{"compound": "wurtzite AlSb", "space_group": "No. 186", "method": "DFT (LDA)", "harmonic average of the effective mass of holes over crystal directions [mₑ]": 0.193, "Voigt–Reuss–Hill shear modulus [GPa]": 31.49, "modulus of elasticity (Hill average) [GPa]": 79.65, "elastic stiffness constant C11 [GPa]": 102.8, "elastic stiffness constant C12 [GPa]": 37.65, "measured": "AlSb (F-43m): shear modulus 31.9 GPa; AlSb (zincblende, F-43m): hole mass 0.4 m_e (300 K), Young's modulus 79.4 GPa (isotropic polycrystal average)"}
{"compound": "Ru3Cu2NiAl6", "space_group": "No. 65", "system": "-3.6% uniaxial strain along [010]", "method": "DFT-PBEsol", "volume per atom [Å^3/atom]": 12.7}
{"compound": "AgLi2F3", "space_group": "No. 71", "system": "at 4.5 GPa", "method": "r2SCAN+D3(BJ)", "volume per atom [Å^3/atom]": 10.0}
{"compound": "LaAlH6", "space_group": "No. 166", "method": "MACE-MPA-0+D3(BJ) (machine-learned potential)", "lowest q = 0 optical phonon frequency ν_opt (minus sign if imaginary) [cm⁻¹]": -277.6}
{"compound": "gamma-TaNO", "system": "-1.6% uniaxial strain along [001]", "method": "MACE-MPA-0 (machine-learned potential)", "strain-induced change in total energy [meV/atom]": 2.857, "uniaxial normal stress (compression negative) [GPa]": -4.058}
{"compound": "La7Mn2Zn", "space_group": "No. 127", "method": "DFT-PBE", "net magnetization [μ_B/atom]": 0.00}
{"compound": "NiSiN2", "space_group": "No. 156", "method": "DFT-PBEsol", "electronic DOS in a window of about ±0.4 eV centered on the Fermi energy [states/eV per atom]": 0.525}
{"compound": "CaCu2O2", "space_group": "No. 141", "system": "-1.6% uniaxial strain along [110]", "method": "DFT-r2SCAN", "volume per atom [Å^3/atom]": 13.0}
{"compound": "GaAlN2", "space_group": "P3m1", "system": "P3m1 order with 50% unlike pairs", "method": "DFT-HSE06", "calculated VBM–CBM gap [eV]": 4.01}
{"compound": "LaZnFeO4", "space_group": "No. 160", "method": "PET-OMat-S (machine-learned potential)", "volume per atom [Å^3/atom]": 14.1}
{"compound": "NaAgO2", "space_group": "No. 12", "system": "+4.5% shear strain between [010] and [100]", "method": "SCAN", "calculated lowest direct band-gap energy E_dir [eV]": 1.406}
{"compound": "GeSb2Se2Te2", "space_group": "No. 119", "method": "DFT-PBE", "formation enthalpy [eV/atom]": -0.06}
{"compound": "S", "space_group": "No. 152", "method": "PBEsol0", "calculated VBM–CBM gap [eV]": 3.42, "measured": "S (native sulfur, Fddd): band gap 2.6 eV (approximate)"}
{"compound": "MgAl2S2Se2", "space_group": "No. 166", "method": "DFT (LDA)", "electron effective mass [mₑ]": 0.19}
{"compound": "Au7Pd3Sn2Bi3", "space_group": "P3m1", "method": "DFT-PBE", "volume per atom [Å^3/atom]": 22.6}
{"compound": "Ga4N2PAs", "space_group": "No. 6", "system": "+2.4% biaxial strain in the (010) plane, other dimensions held", "method": "DFT-PBEsol", "mean nearest-neighbor separation [Å]": 2.099, "minimum first-shell distance around P [Å]": 2.279, "longest P–neighbour distance in the first coordination sphere [Å]": 2.449}